DFT results

Calculations on an atomically thin sheet of ordered MoSe1.5Te0.5 with LAK yield a conduction band minimum below the vacuum level of 3.83 eV.

With SevenNet-0+D3(BJ) (machine-learned potential), we obtain for neutral V_{Te} (site 1 of 3) in ordered WS1.25Te0.75 (space group No. 6) (relative to the pure elements, supercell of 24 atoms) an energy of formation of 1.84 eV.

Calculations on a (11-20)-oriented surface of In2GaAlN4 (space group No. 156) (8.4 Å thick film) with optB88-vdW yield a conduction band minimum below the vacuum level of 4.86 eV.

Calculations on Cl_{Se} in Bi2O2Se (space group No. 139) (on 1 of 5 sublattice sites) with PBE yield a unit-cell parameter a of 3.968 Å, a c lattice constant of 12.23 Å, a ⟨d⟩ from the doped site to its 20 NNs of 3.604 Å and a lattice volume change on a per-atom basis of 0.684 %.

With PBE, we obtain for the (100) surface of Ge4Si (space group C2/m) (17.4 Å film, hydrogen-capped) an E_vac − E_VBM of 4.47 eV.

With PBEsol, we obtain for a neutral In vacancy in InAl3O6 (space group R3) (40-atom cell) a net magnetic moment of the simulation cell (spin only) of 2.999 μ_B and a highest spin moment of any atom of 0.406 μ_B.

Calculations on a (11-20)-oriented surface of hexagonal-diamond Ge (H-terminated 4.0 Å slab) with LDA yield an E_vac − E_VBM of 5.54 eV.

With PBEsol, we obtain for a (0 0 1)-oriented surface of huebnerite MnWO4 (10.0 Å thick film) a magnetic moment per atom of 0.83 Bohr magnetons per atom.

Calculations on the (11-20) surface of Ga3AlN4 (space group P3m1) (6.3 Å film) with PET-OMat-S (machine-learned potential) yield an E_surf of 1.78 J m⁻².

Calculations on a (0 0 1)-oriented surface of ferruccite (NaBF4) (space group No. 63) (3.4 Å thick film) with PBEsol yield an E_surf of 0.14 J m⁻².

With PBE, we obtain for ZnTiO3 (space group No. 12) a volume of 11.7 Å³/atom.

With MACE-MPA-0 (machine-learned potential), we obtain for a (1 1 0)-oriented surface of tetragonal WSi2 (11.4 Å thick film) an E_surf of 2.00 J m⁻².

Calculations on a (1 0 0)-oriented surface of D0a TaNi3 (8.5 Å thick film) with LDA (remark: doubtful: it includes the strain energy of another functional's geometry) yield an E_surf of 2.97 J m⁻².

With PBE, we obtain for Al4PAs2Sb (space group No. 156) a calculated largest gap near EF of 0.476 eV and a calculated energy separation between the highest filled and lowest empty states of 0.476 eV.

Calculations on a film with its surfaces parallel to the (110) planes of LiPd2Sn (thickness ≈ 9 Å, Zn substituted for the outermost Sn) with AM05 (remark: doubtful) yield a D(E) averaged from about 0.2 eV below to about 0.2 eV above EF of 0.450 states/eV per atom.

Calculations on the (11-20) surface of NbP (space group P-6m2) (8.2 Å film) with PBEsol yield a WF of 4.08 eV.

With LDA, we obtain for neutral V_{Re} in cubic ReO3 (space group No. 221) (32-atom supercell, Re-rich conditions) (remark: doubtful: it includes the strain energy of another functional's geometry) an energy of formation of 12.88 eV.

With PET-OMat-S (machine-learned potential), we obtain for FeCo2Ni (space group No. 123) a heat of formation of -0.03 eV/atom.

With PBEsol, we obtain for a (11-20)-oriented surface of SrCdF4 (space group No. 166) (5.9 Å thick film) an E_surf of 0.55 J m⁻².

With PBEsol, we obtain for neutral V_{Se} (site 5 of 5) in Zn6SSe5 (space group No. 156) (36-atom host supercell) a mean radial displacement of the defect's first coordination shell (positive outward) of -0.318 Å and a largest displacement of a host atom of 0.674 Å.

Calculations on ordered AlSe0.75S0.25 (space group No. 156) (with +3% equibiaxial strain applied parallel to (0001)) with PBEsol+D3(BJ) yield a calculated largest gap near EF of 0.943 eV and a calculated energy separation between the highest filled and lowest empty states of 0.943 eV.

Experimentally, SiO2 (amorphous) has an electron affinity of 0.9 eV (300 K, approximate). With LDA, we obtain for a (0001)-oriented surface of low quartz (SiO2) (10.9 Å thick film) a conduction band minimum below the vacuum level of 4.44 eV.

Experimentally, CaCd2Sb2 (P-3m1) has a volume of 28.44 Å³/atom (diffraction). Calculations on CaCd2Sb2 (space group No. 12) with MACE-MPA-0 (machine-learned potential) yield a volume of 29.7 Å³/atom.

With PBEsol, we obtain for a (1 0 0)-oriented surface of Co3B (space group No. 62) (7.6 Å thick film) a WF of 4.81 eV.